Simulation summary

| Compound | Symmetry | Case | Method | Remark | Result | expt. |
|---|---|---|---|---|---|---|
| rock-salt MgO with 4 Be for Mg in 16 formula units | - | one quasi-random cell, stress-free, space group P1, pseudocubic axes a ≤ b ≤ c | r²SCAN+rVV10 | not checked against measurements; includes local shifts around the defects | site-averaged Mg polar displacement δ_a 0.045 Å; average polar displacement of Mg along b 0.050 Å; site-averaged Mg polar displacement δ_c 0.073 Å; ionic polarization calculated from formal charges 51.8 μC/cm² | - |
| Al | Fm-3m | W-N pair (W on Al's site and interstitial N), 108-site supercell | PBEsol on rescaled r²SCAN geometries | not checked against measurements; takes r2SCAN's k-mesh correction, which is too large for this functional; the interaction reaches far, so further shells and periodic images may matter; may not be converged with the k-mesh | binding energy (most stable structure identified, positive for attraction and negative for repulsion) 0.152 eV | - |
| bare NiO(100) surface | - | reaction Ni(HCOO)* + HCOOH(g) → Ni(HCOO)2* + H* (on O) at a top Ni atom (originally bonded to 5 O), 1.38 nm² slab cell | ωB97M-V//r²SCAN+rVV10 | not checked against measurements | ligand uptake energy (negative = exothermic) -0.66 eV | - |
| 3C-SiC | - | H at an interstitial site, most stable configuration of each charge state | HSE06 | not checked against measurements | trace of the relaxation volume tensor for q = +1, E_F at the VBM 1.8 Å³; relaxation volume at charge +1, Fermi level at the bottom of the conduction band 1.4 Å³; biaxial strain coefficient of the defect formation energy ((001) plane, tensile positive), lowest value over all orientations, charge state +1, Fermi energy at the valence-band edge -48 meV/%; max. slope of formation energy vs. (001) biaxial tensile strain across orientational variants of the defect, q = +1, E_F = VBM -29 meV/%; minimum ∂E_form/∂ε over orientations, uniaxial tension along [110] with lateral relaxation, charge state +1, Fermi level at E_v -45 meV/%; maximum strain derivative of the defect formation energy over orientations, uniaxial tension along [110], charge state +1, Fermi level at the VBM 3 meV/% | - |
| a-SiCN:H with 39 at.% H (modeled as Si36N22C28H54) | - | reaction Si-C + H2O → Si-OH + H-C of one molecule with one Si-C bond, at a typical Si–C linkage of 1.89 Å, target Si bonded to 3 N and 1 C, leaving C to 2 H and 2 Si, with Si–C–X angles of 107°, 110° and 115° | rev-vdW-DF2 on r²SCAN+rVV10 geometries | barely checked against measurements; the glass is a bond-switching model; probably about 0.2 eV too low, to judge by coupled cluster on molecules | transition-state energy relative to the gas-phase molecule and pristine glass 2.35 eV; activation barrier ΔE‡ referenced to the molecule's most stable precursor state at the bond 2.76 eV | - |
| SiO adsorbed on Al/Rh-terminated RhAl(110) | - | - | detailed balance with unit sticking on optB88-vdW//rev-vdW-DF2 | the same calculation in rev-vdW-DF2 missed its lab check on binding energies | base-10 logarithm of the desorption rate constant in s⁻¹ at 200 °C -11.7; base-10 logarithm of the desorption rate constant in s⁻¹ at 300 °C -6.8; base-10 logarithm of the desorption rate constant in s⁻¹ at 400 °C -3.3 | - |
| HI/CoAl(110) with mixed Al/Co termination | - | - | r²SCAN+rVV10//rev-vdW-DF2 | the same calculation in rev-vdW-DF2 missed its lab check on binding energies; the slab's lower magnetic state isn't used | Gibbs adsorption energy within the harmonic approximation at 200 °C and 10 Pa 0.31 eV; Gibbs adsorption energy within the harmonic approximation at 300 °C and 10 Pa 0.53 eV; Gibbs adsorption energy within the harmonic approximation at 400 °C and 10 Pa 0.74 eV | - |
| As replacing In near the interface of Al2O3 on In-terminated InAs(001) | - | 6.8 Å into the InAs from interface 1, the upper cation-terminated (001) face of InAs against Al2O3, at a site bonded to 4 As | HSE06 | one site in one model | total spin moment in charge state 0 0.00 μ_B; d(As–As), shortest bond of the As atom, q = 0 2.526 Å; net atomic charge on the As atom from IAO population analysis, charge state 0 0.22 e | - |
| baddeleyite-type HfO2 | - | defect pair of a substitutional La impurity at the Hf site and an O vacancy defect, charge +2, spin 1/2, on the O site with 3 Hf at a mean 2.08 Å, about C1 symmetry, nucleus: La with 8 O at 2.22 to 3.26 Å, part of the defect, 3.26 Å from the atom with the most spin | PBEsol on HSE06 geometries | the isotropic part lacks core polarization | isotropic HFCC for lanthanum-139 -7.46 MHz; lanthanum-139 axial hyperfine parameter b (with A∥ = a + 2b) 2.02 MHz | - |
| Heusler LiAg2In | - | - | r²SCAN | - | lattice parameter a 6.572 Å | a = 6.57 Å (290 K, X-ray powder diffraction) |
| W2B | I4/mcm | r2SCAN structure | HSE06 + Boltzmann transport with a constant mean free path | not checked against measurements; the lattice has imaginary phonons at 295 K in one or more functionals | transverse ordinary magnetoresistance Δρ/ρ_0 (three-axis mean, B × mean free path = 100 T·nm) 1.6 %; transverse ordinary magnetoresistance Δρ/ρ_0 (three-axis mean, B × mean free path = 1000 T·nm) 38 %; orbital LMR at B × MFP = 100 T nm (mean of three axes) 0.50 %; orbital LMR at B × MFP = 1000 T nm (mean of three axes) 12 % | - |
| isolated neutral Si–Ga diatomic system | - | lowest electronic state found, head-on collision, vs. center-of-mass energy | scalar-relativistic ωB97M-V | not checked against measurements | distance of closest approach at 1 eV 1.774 Å; distance of closest approach at 3 eV 1.655 Å; distance of closest approach at 10 eV 1.442 Å; distance of closest approach at 30 eV 1.187 Å; distance of closest approach at 100 eV 0.903 Å; distance of closest approach at 300 eV 0.690 Å | - |
| amorphous In-Ga-Zn oxide (In:Ga:Zn = 3:1:1) | - | Zn atom (neighbours O at 1.92, 1.96, 2.08, 2.08 and 2.19 Å; nearest metal Zn at 2.61 Å; 3.9 Å from the defect) at interstitial H (charge 0; as H on metal; nearest metals In at 1.9 Å, Ga at 2.0 Å, Zn at 2.4 Å, In at 3.5 Å and Zn at 3.6 Å) | r²SCAN | a learned potential made the glass; the structure isn't a minimum in HSE06; this form is never the stable one in HSE06 | N_s↑ − N_s↓ in the atom's PAW sphere -0.005 electrons; p spin population ρ_p inside the atom's PAW sphere 0.001 electrons; d contribution to the atomic spin moment inside the PAW sphere 0.023 electrons | - |
| reaction Al(C2H5)3* + TiCpCl3* → Al(C2H5)3Cl* + TiCpCl2* on Al-terminated γ-TiAl(110) | - | - | RPBE//rev-vdW-DF2 | may include the slab's own magnetism; only an estimate, as no saddle converged | E_TS − E_IS, with the reactants adsorbed separately as the initial state 1.16 eV | - |
| gas-phase dissociation Mg(OMe)⁺ → Mg + OCH3⁺ (rearranged) | - | - | ωB97M-V//ωB97X-D3(BJ) | not checked against measurements | dissociation energy (T = 0 K) 2.13 eV | - |
| gas-phase electron-impact dissociative ionization Sb(NH2)3 + e⁻ → NH2⁺ + Sb(NH2)2 + 2e⁻ | - | - | ωB97M-V//ωB97X-D3(BJ) | not checked against measurements | 0 K thermochemical threshold energy 14.02 eV | - |
| the reaction CH3OH* → CH3* + OH* on Si-terminated NbSi2(10-12) | - | - | rev-vdW-DF2 | a structure isn't fully relaxed; a lower path, on which other bonds change too, may exist | d_TS(C-O), breaking bond 2.26 Å; ν‡ (magnitude of the imaginary frequency, fixed slab) 135 cm^-1; q_Bader(ads) at the TS -0.65 e; ZPVE correction to the forward barrier height -0.17 eV | - |
| bare W(110) | - | C atom (bonded to 3 H and C) of intact adsorbed EtCOOH, coverage 0.88 per nm² | r²SCAN on r²SCAN+rVV10 geometries | - | ground-state partial charge on C from Bader analysis 0.05 e; Bader charge of C with the core hole (hole charge included) -1.13 e; screening electrons gained by the adsorbate with the core hole (Bader count, which overstates charge transfer) 0.37 | - |
| AlCl3 + SiH3 → AlCl2 + SiH3Cl (abstraction, gas phase) | - | - | transition-state theory with Eckart tunneling on r²SCAN-D4//ωB97X-D3(BJ) | - | base-10 logarithm of the limiting high-pressure rate constant k_∞ in cm³ molecule⁻¹ s⁻¹ at 100 °C -15.5; base-10 logarithm of the limiting high-pressure rate constant k_∞ in cm³ molecule⁻¹ s⁻¹ at 200 °C -15.1; base-10 logarithm of the limiting high-pressure rate constant k_∞ in cm³ molecule⁻¹ s⁻¹ at 300 °C -14.7; base-10 logarithm of the limiting high-pressure rate constant k_∞ in cm³ molecule⁻¹ s⁻¹ at 400 °C -14.5 | - |
| the reaction Mo((CH3)3CN)2(N(CH3)2)2* → Mo((CH3)3CN)2(CH3NCH2)(N(CH3)2)* + H* on Mo(110) precovered with 24.0 B per nm² | - | 1.75 nm² cell | rev-vdW-DF2 | this method missed its lab check on clean surfaces' barriers; the barrier may be too high, as the path starts above the reactants' lowest state; the search may have missed a lower arrangement of the layer; it binds differently on the clean surface; the clean surface's cell may differ in width | TS energy shift, covered minus clean surface, gas-referenced 2.00 eV | - |
| interfacial S in the Cu(111)/N-TiN(111) coincidence interface (N-terminated TiN) | - | one solute per 0.66 nm² of interface, lattice-matched at 4:3 surface cells with a 30° twist, mismatch strain of -2.4% and -2.4% taken up by TiN | PBEsol | the same calculation in r2SCAN missed its lab check; an idealized interface, with no sites tried inside the TiN | effect of solute on work of separation, per solute atom, Rice-Wang (positive = cohesion-enhancing, negative = embrittling), Cu-side fracture surface carrying the solute -1.94 eV | - |
| a free-standing (111) film of 5 cation layers cut from polar orthorhombic (Pca21) ZrO2 | - | polar axis c, at +3% biaxial strain, with 1 × (OH⁻ added on the positive face and H⁺ added on the negative face) per 49 Å² cell | one-shot HSE06 on r²SCAN+rVV10 orbitals and geometries | not checked against measurements; sensitive to the arrangement of H; the k-mesh can miss a band edge | ionization energy I at the face with positive polarization charge 7.59 eV; ionization potential of the negatively polarized surface 6.80 eV; P+ surface electron affinity 2.23 eV; electron affinity χ of the negatively poled surface 1.44 eV; calculated band-gap energy (counting any surface states) 5.36 eV | - |
| the reactant complex of the gas-phase protolysis MoO2Br2 + HN(CH3)2 → MoO2(N(CH3)2)Br + HBr | - | singlet | ωB97X-D3(BJ) | - | distance between the Mo and Br atoms whose bond is broken in the reaction 2.50 Å; Mayer bond order for the molybdenum–bromine bond that undergoes cleavage in the reaction 0.90; distance between the H and N atoms whose bond is broken in the reaction 1.02 Å; Mayer bond order for the hydrogen–nitrogen bond that undergoes cleavage in the reaction 0.94; distance between the Mo and N atoms that become bonded in the reaction 2.29 Å; bond order (Mayer) of the Mo–N bond formed on going from reactants to products 0.45 | - |
| ordered PbZr0.5Ti0.5O3 | R3m, no. 160 | substitutional H impurity at the O site, Wyckoff position 9b, coordinated by 1 Ti and 1 Zr at 2.05 Å on average | HSE06 | - | d_min(H–Ti), q = +1 2.14 Å; off-center displacement of H (charge state +1) 0.09 Å; d_min(H–Ti), q = 0 2.01 Å; off-center displacement of H (charge state 0) 0.07 Å; d_min(H–Ti), q = -1 2.03 Å; off-center displacement of H (charge state -1) 0.60 Å | - |
| clean Si(001) 2×1 | - | reaction SnH4(g) → SnH3* + H* (dissociative adsorption) at the two atoms of one dimer (bare Si and bare Si), in-plane supercell area 2.36 nm² | RPBE//r²SCAN+rVV10 | r2SCAN+rVV10 missed its lab check on barriers; a barrierless path may exist | energy barrier measured from the adsorbed state 0.03 eV; E_TS − E(separated reactants) -0.18 eV; backward reaction barrier 1.75 eV | - |
| indium zinc oxide (amorphous, 1 In per 5 Zn) | - | Zn atom (bonded to 5 O; 3.53 Å from the defect) at interstitial H (charge -1; as a hydroxyl; nearest metals In at 2.3 Å, Zn at 2.4 Å, Zn at 2.5 Å, Zn at 2.5 Å and Zn at 2.6 Å) | HSE06 on r²SCAN geometries | such values missed their lab check; a learned potential made the glass; metals trap two of the electrons, and in HSE06 such forms are almost never as stable as charge +1; the sign means little, as η is near 1 | ⁶⁷Zn quadrupole coupling constant (C_Q) -22.5 MHz | - |
| gas-phase dissociation Mo(CO)2(PMe3) → Mo(CO)(PMe3) + CO | - | - | PBE0-D3(BJ)//ωB97X-D3(BJ) | not checked against measurements | bond dissociation energy (BDE) at 0 K 2.72 eV | - |
| interstitial Cr inside the layer in free-standing monolayer 2H-WSe2 | - | - | dielectric-dependent range-separated hybrid r²SCAN | the same atoms are lower as another defect; such values missed their lab check | trap level E_t − E_v (0/−1) 2.10 eV; trap depth E_c − E_t (0/−1) 0.47 eV; position of the 0/-1 defect transition level relative to E_vac -3.66 eV | - |
| Sb adatom on free-standing single-layer 1H-MoS2 with a 21.8° tilt boundary of 5- and 7-fold rings containing S-S bonds | - | - | rev-vdW-DF2 on r²SCAN+rVV10 geometries | the same calculation in r2SCAN+rVV10 missed its lab check | E_bind at the most favourable binding site, free-atom reference, positive when bound 0.84 eV; transition-state energy for penetration relative to the free atom 0.27 eV; relative energy of the deepest site (zero: adatom on pristine sheet) -0.34 eV; transition-state energy for passing through the sheet, relative to an adatom on the pristine sheet 0.76 eV | - |
| indium zinc oxide (amorphous, 1 In per 3 Zn) | - | Zn atom (bonded to 4 O; 3.27 Å from the defect) at interstitial H (charge -1; as H on metal; nearest metals Zn at 1.6 Å, Zn at 1.7 Å, In at 2.7 Å, Zn at 2.7 Å and In at 2.8 Å) | r²SCAN | such values missed their lab check; a learned potential made the glass; usually not the lowest form at this charge | ⁶⁷Zn quadrupole coupling constant (C_Q) 35.0 MHz; η_Q 0.62 | - |
| F-43m InAs host with silicon incorporated at 3.7% of the indium lattice positions (6.6×10²⁰ cm⁻³) | - | neutral dopants in a periodic supercell, lattice constants fixed at the undoped r2SCAN+rVV10 values, without SOC | TASK on r²SCAN geometries | not checked against measurements | ΔE_C on doping, lowest sublevel of the split edge -0.189 eV; spectral weight carried by the lowest level arising from the conduction-band-edge splitting 91 %; conduction band edge shift ΔE_c on doping (second-lowest split level) 0.861 eV; spectral weight carried by the second-lowest level arising from the conduction-band-edge splitting 7 % | - |
| fluorinated α-Al2O3(0001), with 15.3 bridging F per nm² | - | surface Al atom (bonded to 3 O and 2 F; 1.2 Å below the adsorbate-free surface's top heavy atom) beside reacted SiH2 (turned into FH2Si (with F from the slab, on Al)), coverage 0.73 per nm² | HSE06 ΔSCF on r²SCAN+rVV10 geometries | its lab check passed, but had no case like this; other products may be lower | ΔBE(Al 2p3/2) vs. the substrate peak 0.35 eV | - |